diplatinum silicide (Pt2Si) (I4/mmm, No. 139), +3.6% biaxial (110) strain at constant perpendicular cell length by PBEsol → calculated band gap 0.00 eV
wurtzite ZnSe (P63mc), -0.5% uniaxial strain along [0001] by PBE → calculated band gap 1.24 eV; vs experiment: unstrained ZnSe (wurtzite, P63mc): band gap 2.8 eV
Sn2Rb2O3 (R-3m, No. 166), +1% equibiaxial strain in (0001) by LDA → calculated band gap 1.18 eV
BaSr2Ti3O9 (P4/mmm), +1.6% biaxial strain in the (001) plane, other dimensions held by HSE03 → calculated band gap 2.81 eV
Al2Ga2As3Sb (Pm, No. 6) by BLYP → calculated band gap 0.57 eV
zirconium germanate (ZrGeO4) (Cmmm, No. 65), +3% [100] uniaxial strain, lateral dimensions fixed by HSE06@PBE → calculated band gap 3.02 eV
InSc2YN4 (I-4m2, No. 119), uniaxial strain ε = -3% along [110] by GW (G₀W₀@PBE) → calculated band gap 1.38 eV
Zn2CdMgO4 (P3m1, No. 156), -1% equibiaxial strain in (0001) by LDA → calculated band gap 0.29 eV
Ga2SbAsSe3Te3, sheet by LDA (remark: doubtful: the gap is so narrow that the bands may be crossed or inverted) → calculated band gap 0.10 eV
rock-salt AgCl (Fm-3m), at 1 GPa by r²SCAN+D3(BJ) → calculated band gap 1.43 eV; vs experiment: AgCl (Fm-3m) at ambient pressure: band gap 3.3 eV (approximate)
PtCu3 (Pm-3m), at 2.5 GPa by PBEsol → calculated band gap 0.00 eV; vs experiment: PtCu3 (ordered L1_2, Pm-3m) at ambient pressure: band gap 0 eV (metallic, no gap)
cubic PbTiO3 (Pm-3m) by GW (G₀W₀@PBE) → calculated band gap 2.82 eV
cubic potassium niobium oxide by LDA → calculated band gap 1.50 eV
Sn5GeSi10 (P2), +1% biaxial strain in the (100) plane by r²SCAN (remark: doubtful: the gap is so narrow that the bands may be crossed or inverted) → calculated band gap 0.08 eV
ZrSSe, sheet by revPBE → calculated band gap 0.94 eV
TiHfSe4 (P21/c, No. 14), 6 GPa by LDA → calculated band gap 0.00 eV
Cs2BaHfS4 (P-3m1) by HSE06 → calculated band gap 0.00 eV
ZrHfSr2O6 (I4/m, No. 87), +1.6% biaxial (001) strain at constant perpendicular cell length by HSE06 → calculated band gap 5.37 eV
SnS2O6 (Pa-3, No. 205), constrained to the SnSe2O6 lattice by r²SCAN → calculated band gap 2.39 eV
gamma-GaSe (R3m) by HSE06 → calculated band gap 1.58 eV; vs experiment: band gap 2.0 eV
Cd2Cu3Co3N2 (P-4m2, No. 115), +2.4% biaxial (001) strain at constant perpendicular cell length by HSE03 → calculated band gap 0.00 eV
LiLu4AlSe8 (F-43m), -1.2% biaxial strain in the (110) plane by PBE → calculated band gap 0.52 eV
GaN (P63/mmc) by LDA → calculated band gap 1.69 eV; vs experiment: GaN (hexagonal, P63mc): band gap 3.4 eV
Ge3Hf3N8 (R3, No. 146) by PBE → calculated band gap 1.15 eV
FeLiN (P63mc, No. 186), uniaxial strain ε = +1.5% along [0001] by GW (G₀W₀@PBE) → calculated band gap 0.48 eV
beta-germanium(IV) nitride (P63/m, No. 176), uniaxial strain ε = -1.6% along [0001] by PBE → calculated band gap 1.85 eV
cadmium telluride (CdTe), uniaxial strain ε = +2.4% along [111] by HSE06 → calculated band gap 1.19 eV; vs experiment: unstrained CdTe (F-43m): band gap 1.5 eV (bulk)
TaTiSi4 (F222, No. 22), -2% equibiaxial strain in (010) by r²SCAN → calculated band gap 0.00 eV
ScBN2 (R3m, No. 160), constrained to the InBN2 lattice by HSE06 → calculated band gap 3.48 eV
hafnium dioxide (HfO2) (Pca21, No. 29) by HSEsol → calculated band gap 5.82 eV; vs experiment: HfO2 (phase not stated): band gap 5.5 eV (bulk)
CoPd (R-3m, No. 166), -0.75% equibiaxial strain in (0001) by r²SCAN (remark: not the ground state) → calculated band gap 0.00 eV; vs experiment: unstrained Pd0.5Co0.5 (alloy): band gap 0 eV (metallic, no gap)
Ga2Ca (P6/mmm, No. 191) by WC → calculated band gap 0.00 eV